Calculated properties

According to WC, Pb<sub>2</sub>MgSSe<sub>2</sub> in Imm2, #44 has a calculated smallest direct gap of 1.191 eV.

At the DFT-HSE06 level, MgMoN2 in P63/mmc shows a calculated smallest direct gap of 2.404 eV.

According to DFT-HSE06, BaSn<sub>2</sub>S<sub>3</sub> in P-3m1, #164 has a calculated smallest direct gap of 1.099 eV.

At the HSE12 level, KNa<sub>2</sub>As in Fm-3m, #225 shows a calculated smallest direct gap of 1.494 eV, a directionally averaged hole effective mass (harmonic mean) of 0.307 m_0, a Hill shear modulus of 15.30 GPa, a Young's modulus E in the Hill approximation of 37.52 GPa, a single-crystal elastic constant C11 of 39.70 GPa and a single-crystal elastic constant C12 of 14.45 GPa.

At the r2SCAN+rVV10 level, Hf<sub>3</sub>Se<sub>3</sub>S<sub>2</sub>Te in P1, #1 shows a calculated smallest direct gap of 1.364 eV.

According to DFT-PBEsol, ordered Sr<sub>0.5</sub>Ca<sub>0.5</sub>O in P4/mmm, #123 (keeping the CaCdO<sub>2</sub> lattice) has a calculated smallest direct gap of 2.865 eV.

At the DFT-HSE06 level, Pb<sub>2</sub>BiInS<sub>5</sub> in Cmc2<sub>1</sub>, #36 (keeping the Ba<sub>2</sub>BiInS<sub>5</sub> lattice) shows a calculated smallest direct gap of 2.200 eV.

According to GFN1-xTB (tight binding), SnGe5Si2 in I-4 (remark: doubtful: the gap is so narrow that the bands may be crossed or inverted) has a calculated smallest direct gap of 0.355 eV.

At the MN15-L level, Ba2ScTaO6 in Fm-3m (on the lattice of Ba2FeTaO6) shows a calculated smallest direct gap of 4.080 eV. When unstrained Ba2ScTaO6 (Fm-3m) is measured, the band gap is 4.66 eV (powder, diffuse reflectance).

At the DD-RSH-CAM level, BaS<sub>3</sub> in Aea2, #41 shows a calculated smallest direct gap of 2.924 eV. Experiment gives BaS3 (P-421m) an optical gap of 2.6 eV (give or take 0.1, at room temperature, from a Tauc plot of transmittance, on a polycrystalline film).

According to B3PW91, Cu<sub>3</sub>PS<sub>4</sub> in Pmn2<sub>1</sub>, #31 has a calculated smallest direct gap of 2.705 eV.

At the DFT (LDA) level, W<sub>3</sub>MoS<sub>3</sub>Se<sub>5</sub> in P3m1, #156 (under 1.5 GPa pressure) shows a calculated smallest direct gap of 1.142 eV.

According to DD-RSH-CAM, Rb2NiF6 in Fm-3m (on the lattice of Cs2NiF6) has a calculated smallest direct gap of 9.074 eV.

According to DSH, Te<sub>2</sub>Se in P6<sub>3</sub>mc, #186 (ε = +3% along [1-100], all other strain components zero) has a calculated smallest direct gap of 0.856 eV.

According to evGW0@r2SCAN, GeAs<sub>2</sub>Te<sub>4</sub> in R-3m, #166 (+2.4% equibiaxial strain in (0001)) (remark: doubtful) has a calculated smallest direct gap of 0.398 eV.

At the LAK level, HgO<sub>2</sub> in Pa-3, #205 (under 5 GPa pressure) (remark: doubtful: the gap is so narrow that the bands may be crossed or inverted) shows a calculated smallest direct gap of 0.075 eV.